Computed values

PW91 predicts that the (110) surface of zinc-blende AlAs (F-43m) (12.2 Å film) has an ionization energy of 5.37 eV. When AlAs (F-43m) is measured, the ionisation energy is 6 eV.

LDA gives the (11-20) surface plane of Al2Ga3P3As2 (R3m) (film thickness 3.9 Å) an ionization energy of 5.76 eV.

GGA-PBEsol predicts that the (111) surface plane of diamond cubic Si (film thickness: 12.6 Å, termination: H) has an ionization energy of 4.73 eV.

rev-vdW-DF2 gives the (010) surface plane of gamma-Y2Si2O7 (P21/c) (film thickness 16.2 Å) an ionization energy of 6.79 eV.

HSE06@PBE predicts that the (110) surface plane of antifluorite Na2Se (film thickness 19.4 Å) has an ionization energy of 5.28 eV.

r²SCAN gives a sheet of ZrSSe (remark: doubtful) an ionization energy of 6.20 eV.

GGA-PBEsol predicts that the (11-20) surface of GaAlSb2 (R3m) (4.3 Å film) has an ionization energy of 4.99 eV.

LAK predicts that a sheet of BiSnSbTe4 (R3m) (number of layers: 2) (remark: doubtful) has an ionization energy of 4.74 eV.

GGA-PBE gives the (110) surface of zinc-blende GaN (F-43m) (6.4 Å film) an ionization energy of 5.77 eV. Experiment gives GaN (P63mc) an ionisation energy of 7.5 eV (p-type; sum of electron affinity and band gap).

GGA-PBE predicts that the (110) surface of CaCrO4 (I41/amd) (10.4 Å film) (remark: doubtful) has an ionization energy of 7.47 eV.

HSEsol gives the (11-20) surface of delafossite AgInO2 (R-3m) (9.8 Å film) an ionization energy of 5.85 eV.

GGA-PBEsol gives the (11-20) surface plane of rhombohedral perovskite AlLaO3 (film thickness 10.7 Å) an ionization energy of 6.29 eV.

GGA-PBEsol predicts that the (100) surface plane of trirutile Ta2MgO6 (film thickness 9.5 Å) has an ionization energy of 8.11 eV.

PBE0@PBE gives a sheet of ordered GeS0.5Se0.5 (Pmc21) (number of layers: 3) (remark: doubtful) an ionization energy of 5.37 eV. When GeS0.5Se0.5 (alloy, Pnma) is measured, the ionisation energy is 5.6 eV (XPS).

PBE0@PBE predicts that a neutral S monovacancy (next to 2 Sn and 1 Zr) in a sheet of Sn2ZrS6 (supercell of 27 atoms) (remark: doubtful) has an ionization energy of 6.83 eV.

rVV10 gives the (110) surface of SnTiO4 (I41md) (4.7 Å film) an ionization energy of 8.15 eV.